Calculated properties

1. CeIr2 [Fd-3m], compare: elements: RPBE bandgap computed using the RPBE functional 0.00 eV; vs experiment: band gap = 0 eV (a metal, no gap)
2. Hf2MnIn [P4/mmm], compare: mixture: RPBE bandgap computed using the RPBE functional 0.00 eV
3. Ta2ReOs [Fm-3m], compare: elements: RPBE bandgap computed using the RPBE functional 0.00 eV